MnN4H8Cl2 (C2/m): theory against experiment

Volume. Calculations give 9.62 Å³/atom with r²SCAN+rVV10. Experiment gives 10.02 Å³/atom (diffraction).